Simulation summary

Task: estimate the GGA-PBE result for FeCoNi2B4 (Pm) (-3.6% uniaxial strain along [100]).
Answer: unit-cell edge length a 3.785 Å, b-axis lattice constant 3.027 Å, c-axis lattice parameter 5.467 Å, ρ 7.303 g/cc, nearest-neighbor distance averaged over all atoms 1.926 Å and minimum distance from B to its nearest neighbors 1.786 Å

Q: What does PBE+U give for Cs3MnF7 (P4/mbm)?
A: The unit-cell edge length a is 8.574 Å and the c-axis lattice parameter is 6.314 Å.
When it is measured, a = 8.369, c = 6.233 Å (diffraction).

Task: estimate the GGA-PBEsol result for tetragonal HfTiNiSi$_{2}$ (I$\bar{4}$m2, No. 119).
Answer: unit-cell edge length a 3.775 Å, c-axis lattice parameter 10.52 Å, ρ 7.560 g/cc and nearest-neighbor distance averaged over all atoms 2.455 Å

Task: estimate the GGA-PBEsol result for tetragonal NaLiAsPN$_{4}$ (I$\bar{4}$, No. 82) (+1.5% [001] uniaxial strain).
Answer: unit-cell edge length a 4.924 Å, c-axis lattice parameter 7.250 Å, ρ 3.625 g/cc, nearest-neighbor distance averaged over all atoms 1.821 Å, minimum distance from N to its nearest neighbors 1.649 Å and longest N bond length in the first coordination shell 1.811 Å

Q: What does GGA-PBE give for tetragonal Sr$_{2}$TaSnO$_{6}$ (P4/mmm, No. 123)?
A: The unit-cell edge length a is 4.134 Å, the c-axis lattice parameter is 8.358 Å, the ρ is 6.636 g/cc, the nearest-neighbor distance averaged over all atoms is 2.201 Å, the minimum distance from O to its nearest neighbors is 1.963 Å and the longest O bond length in the first coordination shell is 2.215 Å.

Task: estimate the r²SCAN result for Ca5Ga2As6 (Pbam) (at 1 GPa).
Answer: unit-cell edge length a 11.32 Å, b-axis lattice constant 13.09 Å, c-axis lattice parameter 4.132 Å, ρ 4.282 g/cc, nearest-neighbor distance averaged over all atoms 2.675 Å and minimum distance from Ga to its nearest neighbors 2.465 Å
As measured, Ca5Ga2As6 (Pbam) has a = 11.357, b = 13.224, c = 4.138 Å (diffraction, on the paper's own axes). As measured, Ca5Ga2As6 (orthorhombic, Pbam) at ambient pressure has a density of 4.218 g/cm³ (X-ray density).

Task: estimate the GGA-PBE result for monoclinic ZrSi$_{5}$N$_{8}$ (Pm, No. 6) (biaxially strained by -1.5% in the (010) plane).
Answer: unit-cell edge length a 7.712 Å, b-axis lattice constant 3.026 Å, c-axis lattice parameter 7.763 Å, ρ 3.572 g/cc, nearest-neighbor distance averaged over all atoms 1.747 Å and minimum distance from Si to its nearest neighbors 1.679 Å

Task: estimate the r²SCAN result for GeSi2O6 (C222).
Answer: unit-cell edge length a 5.119 Å, b-axis lattice constant 9.025 Å, c-axis lattice parameter 5.658 Å, ρ 2.856 g/cc, nearest-neighbor distance averaged over all atoms 1.623 Å and minimum distance from Ge to its nearest neighbors 1.727 Å

Task: estimate the PBE+U result for TiVO4 (P21/c).
Answer: unit-cell edge length a 7.465 Å, b-axis lattice constant 4.718 Å, c-axis lattice parameter 9.762 Å and angle between the a and c axes of the conventional cell 129.0 degrees

Q: What does GGA-PBEsol give for rhombohedral Co$_{3}$Ge$_{2}$Se$_{2}$ (R$\bar{3}$m, No. 166) (+1.2% [0001] uniaxial strain)?
A: The unit-cell edge length a is 5.126 Å, the c-axis lattice parameter is 13.23 Å, the ρ is 7.944 g/cc, the nearest-neighbor distance averaged over all atoms is 2.351 Å, the minimum distance from Co to its nearest neighbors is 2.247 Å and the longest Co bond length in the first coordination shell is 2.247 Å.

Task: estimate the GGA-PBE result for rocksalt LaTe (Fm$\bar{3}$m, No. 225).
Answer: unit-cell edge length a 6.488 Å, ρ 6.482 g/cc and nearest-neighbor distance averaged over all atoms 3.244 Å
As measured, LaTe (Fm-3m) has a = 6.436 Å (diffraction) and a density of 6.68 g/cm³ (cubic, theoretical density).

Q: What does GGA-PBE give for tetragonal Fe (I4/mmm, No. 139)?
A: The unit-cell edge length a is 2.419 Å, the c-axis lattice parameter is 3.676 Å, the ρ is 8.622 g/cc and the nearest-neighbor distance averaged over all atoms is 2.419 Å.
Measurements on Fe (α, Im-3m) find a density of 7.87 g/cm³.

Task: estimate the PBE+U result for LiFeZr2F11 (C2/m).
Answer: unit-cell edge length a 8.952 Å, b-axis lattice constant 6.743 Å, c-axis lattice parameter 7.924 Å and angle between the a and c axes of the conventional cell 116.9 degrees

Task: estimate the GGA-PBE result for tetragonal SrZrPd$_{4}$Si$_{4}$ (P4mm, No. 99).
Answer: unit-cell edge length a 4.196 Å, c-axis lattice parameter 9.951 Å, ρ 6.794 g/cc and nearest-neighbor distance averaged over all atoms 2.557 Å

Task: estimate the GGA-PBE result for monoclinic Na$_{2}$CO$_{3}$ (C2/m, No. 12) (biaxially strained by +2.4% in the (001) plane).
Answer: unit-cell edge length a 9.174 Å, b-axis lattice constant 5.468 Å, c-axis lattice parameter 6.019 Å, ρ 2.389 g/cc, nearest-neighbor distance averaged over all atoms 1.696 Å and minimum distance from Na to its nearest neighbors 2.365 Å
Measurements on Na2CO3 (C2/m) find a = 8.905, b = 5.237, c = 6.045 Å (on the paper's own axes). Measurements on unstrained Na2CO3 (C2/m) find a density of 2.53 g/cm³ (printed as specific gravity).

Task: estimate the r²SCAN result for Ti2TaNbRu4 (P4/mmm) (-2% uniaxial strain along [110]).
Answer: unit-cell edge length a 4.371 Å, c-axis lattice parameter 6.297 Å, ρ 10.68 g/cc, nearest-neighbor distance averaged over all atoms 2.689 Å, minimum distance from Ti to its nearest neighbors 2.685 Å and longest Ti bond length in the first coordination shell 2.702 Å

Task: estimate the DFT-LDA result for tetragonal CdHgTe$_{2}$ (P$\bar{4}$m2, No. 115).
Answer: unit-cell edge length a 4.535 Å, c-axis lattice parameter 6.398 Å, ρ 7.171 g/cc and nearest-neighbor distance averaged over all atoms 2.771 Å

Task: estimate the PBE+D3(BJ) result for In4TeSe2S (P3m1) (P3m1 order with 0% unlike pairs).
Answer: unit-cell edge length a 4.070 Å, c-axis lattice parameter 16.81 Å, ρ 5.349 g/cc and nearest-neighbor distance averaged over all atoms 2.680 Å

Task: estimate the GGA-PBEsol result for cubic RbKAu$_{2}$ (Fm$\bar{3}$m, No. 225) (at p = 3 GPa).
Answer: unit-cell edge length a 7.585 Å, ρ 7.892 g/cc, nearest-neighbor distance averaged over all atoms 3.284 Å, minimum distance from K to its nearest neighbors 3.284 Å, longest K bond length in the first coordination shell 3.284 Å and volume change -11.70 %

Task: estimate the r²SCAN result for Mg2HfSnO6 (Fm-3m) (at 4.5 GPa).
Answer: unit-cell edge length a 7.957 Å, ρ 5.826 g/cc, nearest-neighbor distance averaged over all atoms 2.149 Å and average nearest-neighbor distance at the 12-coordinate Mg site 2.813 Å

Q: What does GGA-PBE give for tetragonal ScZn$_{2}$ (I4$_{1}$/amd, No. 141)?
A: The unit-cell edge length a is 4.245 Å, the ρ is 5.598 g/cc and the nearest-neighbor distance averaged over all atoms is 2.775 Å.

Task: estimate the rev-vdW-DF2 result for monoclinic Ge$_{4}$SSe$_{2}$Te (Pm, No. 6) (+3% [001] uniaxial strain).
Answer: unit-cell edge length a 4.392 Å, b-axis lattice constant 3.935 Å, c-axis lattice parameter 11.40 Å, ρ 5.126 g/cc, nearest-neighbor distance averaged over all atoms 2.561 Å and minimum distance from S to its nearest neighbors 2.411 Å

Task: estimate the rev-vdW-DF2 result for WMoSe2Te2 (Cm) (-2.4% uniaxial strain along [010]).
Answer: unit-cell edge length a 28.22 Å, b-axis lattice constant 3.335 Å, c-axis lattice parameter 5.926 Å, ρ 8.438 g/cc, nearest-neighbor distance averaged over all atoms 2.600 Å and minimum distance from Mo to its nearest neighbors 2.536 Å

Task: estimate the GGA-PBEsol result for AlAs.
Answer: unit-cell edge length a 5.681 Å, ρ 3.691 g/cc, nearest-neighbor distance averaged over all atoms 2.460 Å, minimum distance from Al to its nearest neighbors 2.460 Å and longest Al bond length in the first coordination shell 2.460 Å
When AlAs (F-43m) is measured, a = 5.661 Å (zincblende, 298 K) and the density is 3.7 g/cm³ (zincblende, 298 K).

Q: What does GGA-PBE give for orthorhombic CaZrGa$_{2}$Pb$_{2}$ (Amm2, No. 38)?
A: The unit-cell edge length a is 4.323 Å, the b-axis lattice constant is 4.383 Å, the c-axis lattice parameter is 16.17 Å, the ρ is 7.425 g/cc and the nearest-neighbor distance averaged over all atoms is 2.940 Å.

Q: What does PBE+U give for tetragonal Gd$_{2}$Pd$_{2}$Bi (P4/mbm, No. 127)?
A: The unit-cell edge length a is 7.832 Å and the c-axis lattice parameter is 3.878 Å.

Q: What does GGA-PBEsol give for trigonal RuCoNi (P3m1, No. 156)?
A: The unit-cell edge length a is 2.557 Å, the c-axis lattice parameter is 6.112 Å, the ρ is 10.50 g/cc, the nearest-neighbor distance averaged over all atoms is 2.481 Å, the minimum distance from Co to its nearest neighbors is 2.467 Å and the longest Co bond length in the first coordination shell is 2.557 Å.

Q: What does GGA-PBE give for a 2D sheet of HfS$_{2}$?
A: The unit-cell edge length a is 3.643 Å, the nearest-neighbor distance averaged over all atoms is 2.552 Å and the thickness between the outermost atoms is 2.889 Å.

Q: What does GGA-PBE give for ScPb2NbO6 (Amm2)?
A: The unit-cell edge length a is 8.110 Å, the b-axis lattice constant is 5.889 Å, the c-axis lattice parameter is 6.023 Å, the ρ is 7.484 g/cc, the nearest-neighbor distance averaged over all atoms is 2.043 Å and the minimum distance from Sc to its nearest neighbors is 2.035 Å.

Task: estimate the GGA-PBEsol result for Ni2OS (P-6m2) (at 10 GPa).
Answer: unit-cell edge length a 3.051 Å, c-axis lattice parameter 5.008 Å, ρ 6.803 g/cc and nearest-neighbor distance averaged over all atoms 2.151 Å

Q: What does rev-vdW-DF2 give for trigonal Hg$_{3}$In$_{2}$S$_{6}$ (P3m1, No. 156) (+2% [11$\bar{2}$0] uniaxial strain)?
A: The unit-cell edge length a is 4.115 Å, the c-axis lattice parameter is 18.82 Å, the ρ is 6.078 g/cc, the nearest-neighbor distance averaged over all atoms is 2.545 Å, the minimum distance from S to its nearest neighbors is 2.481 Å and the longest S bond length in the first coordination shell is 2.760 Å.

Q: What does GGA-PBE give for tetragonal Ag$_{3}$Cu$_{3}$N$_{2}$ (P$\bar{4}$m2, No. 115) (+0.75% [110] uniaxial strain)?
A: The unit-cell edge length a is 4.096 Å, the c-axis lattice parameter is 8.153 Å, the ρ is 6.582 g/cc, the nearest-neighbor distance averaged over all atoms is 2.008 Å, the minimum distance from Cu to its nearest neighbors is 1.897 Å and the longest Cu bond length in the first coordination shell is 2.048 Å.